First-principles data

Q: What does HSE06 give for the Sc-Zn-In compound Sc$_3$Zn$_2$In (space group No. 123)?
A: The density of states within about 0.2 eV of the Fermi level is 0.450 states/eV per atom.

Q: What does r²SCAN+D3(BJ) give for a neutral Te vacancy in Pt3S4Te2 (space group C2/m) (27-atom cell)?
A: The mean outward shift of the defect site's first shell of neighbours is 0.038 Å and the largest shift of a host atom is 0.172 Å.

Q: What does LDA give for the Ag-Al compound AgAl (space group No. 221)?
A: The volume is 15.8 Å³ per atom.
Experimentally, AgAl (R-3m) has a volume of 17.18 Å³/atom (diffraction).

Q: What does HSE06 give for a (100) slab of nickel copper silicide NiCu$_2$Si (space group No. 119) (7.2-Å-thick slab)?
A: The work function is 4.74 eV.